We ran PBEsol on CdRh₅ in No. 123 (+2.4% uniaxial strain along [110]) and found that its mean atomic volume is 14.4 Å³/atom.
We ran PBEsol on RbKSeS in P3m1 and found that its Debye temperature Θ_D from the average sound velocity is 184.9 K.
When PtV₄ in No. 12 is calculated with r2SCAN+rVV10, the mean atomic volume is 13.4 Å³/atom.
We ran PBEsol on beryllium telluride in No. 216 (remark: without LO-TO splitting) and found that its highest phonon wavenumber at q = 0 (without LO–TO splitting) is 472 1/cm. When BeTe (F-43m) is measured, the highest zone-centre phonon is 461 cm⁻¹ (film, Raman scattering).
When ordered ZrWAl₀.₇₅Ga₀.₂₅ in No. 38 is calculated with PBEsol (remark: without LO-TO splitting), the highest phonon wavenumber at q = 0 (without LO–TO splitting) is 368 1/cm.
We ran PBEsol on TiAg3 in P63/mmc (-2% biaxial strain in the (0001) plane) and found that its cell parameter a is 5.658 Å, its lattice parameter c is 4.682 Å, its density is 9.504 g/cm^3, its mean nearest-neighbour distance is 2.818 Å, its smallest first-neighbour distance of silver is 2.814 Å and its longest Ag bond length in the first coordination shell is 2.859 Å.
When B3PAsSb in P3m1 (-0.75% biaxial strain in the (0001) plane) is calculated with r2SCAN0, the theoretical direct band gap is 3.168 eV.
We ran PBEsol on calcium diantimonide in No. 11 and found that its electronic density of states near the Fermi level (within about 0.4 eV) is 0.342 states/eV per atom and its highest Γ-point phonon frequency of the simulation cell is 195.0 1/cm.
When hexagonal GST-147 (-0.75% uniaxial strain along [11-20]) is calculated with r2SCAN+rVV10, the lowest zone-centre optic mode frequency (negative when imaginary) is 10.82 1/cm.
We ran HSE06 on Lu₄O₄H₃F in No. 6 and found that its highest Γ-point phonon frequency of the simulation cell is 1125 1/cm and its mixing energy relative to LuOH and LuOF in the R-3m structure is 8.067 meV atom⁻¹.
We ran PBEsol on Y3Pd2Zn in P4/mmm and found that its C33 is 127.6 GPa, its C44 is 36.19 GPa, its orientationally averaged unscreened plasma frequency is 4.359 eV, its intraband plasma frequency ω_p (E ∥ ab) is 4.878 eV, its Drude plasma frequency for light polarized along c is 3.066 eV and its product of resistivity and electron mean free path, averaged over directions is 12.75 10⁻¹⁶ Ω m².
We ran LDA on CuAgY in No. 107 and found that its ΔH_f is -0.25 eV per atom.
We ran OFR2 on HgPb3STe3 in R3m and found that its m_e* is 0.43 m_0.
We ran r2SCAN on ZrGe₂N₄ in No. 160 and found that its m_e* is 0.16 m_0.
When ordered TiS₀.₅Se₀.₅Te in No. 156 is calculated with rVV10, the bulk modulus K is 35 GPa.
When TaNbWRu in P4mm is calculated with WC, the mean atomic volume is 16.1 Å³/atom.
When ordered Sn₀.₅Ge₀.₅Se₂ in No. 12 is calculated with LDA, the Voigt–Reuss–Hill shear modulus is 17.39 GPa, the VRH Young's modulus is 45.59 GPa and the ν_H is 0.311.
When Al₂In₂NAs₃ in No. 156 is calculated with LAK (remark: doubtful: it includes the strain energy of another functional's geometry), the ΔH_f is -0.30 eV per atom.
When 2H-tungsten diselenide (+3% uniaxial strain along [11-20]) is calculated with HSEsol, the theoretical direct band gap is 1.749 eV. Measurements on unstrained WSe2 (P63/mmc) find a smallest direct gap of 1.69 eV (0 K, reflectance of the A exciton).
When SnAu₃Sb₂ in No. 139 is calculated with HSE06, the theoretical bandgap energy is 0.00 eV.
When Hg₂GeTe₄ in No. 82 is calculated with MACE-MPA-0+D3(BJ) (machine-learned potential), the C44 is 18.29 GPa, the ν_H is 0.299, the polycrystalline longitudinal elastic wave velocity v_l is 2.506 km s⁻¹, the isotropic aggregate V_S is 1.342 km s⁻¹ and the Debye temperature Θ_D from the average sound velocity is 140.2 K.
We ran PBEsol on In₂ZnGeO₆ in No. 148 and found that its C33 is 207.7 GPa, its C44 is 54.65 GPa, its ν_H is 0.305, its polycrystalline longitudinal elastic wave velocity v_l is 5.807 km s⁻¹, its isotropic aggregate V_S is 3.075 km s⁻¹ and its Debye temperature Θ_D from the average sound velocity is 458.6 K.
We ran optB86b-vdW on AlCuNi in No. 44 and found that its ΔH_f is -0.35 eV per atom.
When InGa2BSb4 in Pm is calculated with r2SCAN, the lowest zone-centre optic mode frequency (negative when imaginary) is 34.97 1/cm.